DFT results

| Formula | Symmetry | Case | Theory | Remark | E$_{vac}$ − E$_{CBM}$ [eV] | experiment |
|---|---|---|---|---|---|---|
| Sb$_4$Te$_5$Se(010) slab | Cm | 8.5 Å film | GGA-PBEsol | - | 4.10 | - |
| ScNbCo$_2$Sb$_2$(11$\bar{2}$0) slab | R3m | 4.2 Å film | LDA | - | 4.12 | - |
| wurtzite GaAs(11$\bar{2}$0) slab | - | 8.0 Å film | HSE | - | 3.50 | GaAs (F-43m): electron affinity = 4 eV |
| rock-salt KCl(001) slab | - | 15.6 Å film | LDA | - | 1.40 | KCl (Fm-3m): electron affinity = 0.6 eV (published photoelectric threshold minus luminescence-excitation gap) |
| fluorite-type SrF$_2$(111) slab | - | 10.0 Å film | GGA-PBE | - | 1.26 | - |
| rock-salt CsCl(001) slab | Fm$\bar{3}$m | 14.2 Å film | r²SCAN | - | 0.71 | - |
| LaLuN$_2$(110) slab | P4/mmm | 5.0 Å film | LDA | - | 2.40 | - |
| In$_2$Ga$_3$P$_5$(11$\bar{2}$0) slab | R3m | 7.9 Å film | GGA-PBEsol | - | 4.10 | - |
| cubic AlP(110) slab | - | 9.7 Å film | GGA-PBE | - | 4.73 | - |
| In$_2$SeS | P$\bar{3}$m1 | 2D form, 1 layer | LDA | doubtful | 4.67 | - |
| griceite (LiF) | - | (110) face, 7.2 Å film | rSCAN | - | 0.73 | LiF (Fm-3m): electron affinity = 1 eV (nanostructure, 15 nm nanocrystalline film on Si(001), not epitaxial, (e) |
| Sn$_3$PbS$_2$Se$_2$ | - | 2D form | GGA-PBEsol | doubtful | 3.12 | - |
| BaSrF$_4$(100) slab | P4/nmm | 6.3 Å film | r²SCAN | - | 0.47 | - |
| GaSe | - | 2D form | HSE | - | 3.55 | - |
| CdCl$_2$ | R$\bar{3}$m | 2D form, 2 layers | rev-vdW-DF2 | - | 4.51 | - |
| ScN | - | (001)-cut slab, about 9 Å thick, with Y for the outermost Sc | GGA-PBE | - | 2.15 | - |